* Pb4Cd2Se5Te in P-3m1: DFT-PBEsol average volume per atom 27.0 A^3/atom
* Ag2ScZn in #225: PET-OMAD-S (machine-learned potential) average volume per atom 16.9 A^3/atom
* InS3Y in #161: DFT (LDA) average volume per atom 22.8 A^3/atom
* Sr6SiGeO2 in Imm2, at 2 GPa: DFT (LDA) average volume per atom 23.2 A^3/atom
* Sr2C3 in Pnnm: DFT (r2SCAN) average volume per atom 20.1 A^3/atom
* Sr2TiSnO6 in C2/m: DFT-PBEsol average volume per atom 12.5 A^3/atom
* Ga2Se3 in Cm: r2SCAN+D4 average volume per atom 27.0 A^3/atom [observed: Ga2Se3 (Cc): volume 24.56 Å³/atom (diffraction)]
* fluorite-type nickel disilicide: hybrid DFT (HSE06) average volume per atom 13.0 A^3/atom [observed: volume 13.17 Å³/atom (diffraction)]
* ZrIn2 in Fddd: SCAN average volume per atom 22.7 A^3/atom
* Co2HgPt8Zn in #139: DFT-PBEsol average volume per atom 14.5 A^3/atom
* Mg3BN3 (magnesium boronitride) in #123, +1.2% [001] uniaxial strain: MS0 average volume per atom 10.7 A^3/atom [observed: unstrained Mg3BN3 (P63/mmc): volume 12.46 Å³/atom (diffraction)]
* Al2MoTi3 in #123: DFT-PBEsol average volume per atom 15.7 A^3/atom